{"formula": "Pt2SeS", "sg": "P-4m2", "xc": "r²SCAN", "formation enthalpy [eV atom⁻¹]": -0.42}
{"formula": "monoclinic Os1 S2 Si2", "sg": "P21/c, no. 14", "xc": "r²SCAN", "volume [Å³/atom]": 16.1}
{"formula": "cubic calcium pyrotantalate", "sg": "Fd-3m, no. 227", "xc": "HSE", "volume [Å³/atom]": 12.9, "measured": "volume = 12.67 Å³/atom (diffraction)"}
{"formula": "tetragonal lithium ruthenium phosphide (LiRuP)", "sg": "P4/nmm, no. 129", "xc": "GGA-PBEsol", "shear elastic modulus [GPa]": 47, "modulus of elasticity [GPa]": 120}
{"formula": "β-antimony(III) bromide", "xc": "AMSET (r2SCAN's bands fitted to HSE06's, with spin-orbit coupling)", "thermoelectric power from AMSET for 10¹⁹ holes/cm³ at room temperature [uV/K]": 542, "1/τ_POP (holes, pure crystal, 300 K) [per ps]": 337.8, "Fröhlich scattering fraction for holes in the impurity-free crystal at room temperature [%]": 93, "σ (p = 10¹⁹ cm⁻³, 300 K, AMSET) [S/cm]": 4}
{"formula": "trigonal Ca7 Li2 S14 Si4 Sr4", "sg": "P-3m1, no. 164", "xc": "HSE", "calculated E_g [eV]": 1.43}
{"formula": "orthorhombic Ge2 Se1", "sg": "Cmmm, no. 65", "xc": "HSE", "formation enthalpy [eV atom⁻¹]": -0.13}
{"formula": "monoclinic Li1 N4 Ti1 V1 Zn1", "sg": "Pc, no. 7", "xc": "r²SCAN", "bulk modulus B [GPa]": 127}
{"formula": "tetragonal lanthanum palladium silicide (LaPdSi3)", "sg": "I4mm, no. 107", "case": "(110) facet", "xc": "r²SCAN", "surface energy [J/m2]": 1.12}
{"formula": "orthorhombic Cl1 Cu2 S1", "sg": "Pmn21, no. 31", "xc": "r2SCAN, for the best-conducting or the mean polarisation", "lowest plasmon energy (best-conducting or mean polarization) [eV]": 1.80}
{"formula": "orthorhombic copper magnesium oxide (CuMgO2)", "sg": "Cmme, no. 67", "xc": "r2SCAN+U", "volumetric mass density [g/cc]": 5.27, "ΔE vs. competing phases [meV per atom]": 29}
{"formula": "orthorhombic zirconium tin oxide (Zr3SnO)", "sg": "Cmcm, no. 63", "xc": "the bands' velocities (r2SCAN, with PBEsol's spin-orbit correction)", "plasma energy ħω_p calculated with r2SCAN, including any SOC shift [eV]": 3.08}